Computed values

- Cr2Se3 (space group R-3), +2.25% uniaxial strain along [0001]: LDA magnetization M 0.00 Bohr magnetons per atom
- CsCuBr3 (space group P63/mmc): GGA-PBE volume 32.5 Å³/atom; vs expt.: CsCuBr3 (C2221): volume 30.98 Å³/atom (diffraction)
- Ba2BiO6Sc (space group P4/mmm, #123): SevenNet-l3i5 (machine-learned potential) lowest zone-center optical phonon frequency (negative if imaginary) 71.67 1/cm
- Cs2O8ScTa2 (space group P4/mmm, #123): GGA-PBE (remark: doubtful) DOS within ~0.4 eV of EF 0.384 states/eV per atom
- Pb2HfNbO6 (space group R3m): vdW-DF-cx (remark: doubtful: it includes the strain energy of another functional's geometry) total energy with respect to the P4/mmm structure 8.65 meV per atom
- CuSe2Y (space group P21/c, #14), -1.5% biaxial strain in the (100) plane: GGA-PBEsol electron effective mass 0.25 m_e
- ScAlN2 (space group P-6m2), on the lattice of GaAlN2: PET-OMAD-S (machine-learned potential) lowest zone-center optical phonon frequency (negative if imaginary) -244.2 1/cm
- CdCuO2 (space group P4/nmm, #129): GGA-PBEsol calculated density 6.326 g cm⁻³, mean nearest-neighbour distance 2.082 Å, lattice parameter a 3.976 Å, c lattice constant 6.907 Å, mean distance between the cadmium site and the 4 closest atoms 2.172 Å